First-principles data

We ran DFT-r2SCAN on BaCd₂CoO₅ [I4/mcm] and found that its cell volume per atom is 13.6 Å^3/atom.
We ran DFT-r2SCAN on SmMgSb [I4/mmm] and found that its cell volume per atom is 25.9 Å^3/atom.
We ran DFT-r2SCAN on Cs₂PdHg [Fm-3m] and found that its cell volume per atom is 39.6 Å^3/atom.
When KNaLaNbO₅ [P4/nmm] is calculated with r2SCAN+rVV10, the cell volume per atom is 15.2 Å^3/atom. Measurements on it find a volume of 15.55 Å³/atom (diffraction).
When Li₂YBiI₆ [P2₁/m] is calculated with r2SCAN+D4, the cell volume per atom is 38.6 Å^3/atom.
When Ac₂MnVO₆ [C2/m] is calculated with r2SCAN+U, the cell volume per atom is 13.0 Å^3/atom.
When Rb₃Mo₂HBr₈ [Cm] is calculated with r2SCAN+U+rVV10, the cell volume per atom is 30.8 Å^3/atom.
When KAu(IO₃)₄ [P1] is calculated with DFT-r2SCAN, the cell volume per atom is 16.6 Å^3/atom.
When CuHgSeBr [Pmma] is calculated with DFT-PBE, the cell volume per atom is 27.4 Å^3/atom. Experimentally, it has a volume of 25.45 Å³/atom (diffraction).
When CeNiAs [P-6m2] is calculated with DFT-r2SCAN, the cell volume per atom is 19.5 Å^3/atom.
When R-phase nickel titanium [P-3] is calculated with DFT-r2SCAN, the cell volume per atom is 13.3 Å^3/atom. Experimentally, it has a volume of 13.66 Å³/atom (diffraction).
We ran r2SCAN+rVV10 on elpasolite cesium sodium lanthanum chloride and found that its cell volume per atom is 32.2 Å^3/atom.
We ran r2SCAN+rVV10 on ZnSi(OH)6 [P21] and found that its cell volume per atom is 6.8 Å^3/atom.
When K₃CoO₂(O₂) [Pmmm] is calculated with DFT-HSE06, the cell volume per atom is 20.7 Å^3/atom.
We ran r2SCAN+rVV10 on RuCl₂F₂ [Cmmm] and found that its cell volume per atom is 17.4 Å^3/atom.
When MgZn₂V₃O₈ [P-1] is calculated with r2SCAN+U, the cell volume per atom is 10.5 Å^3/atom.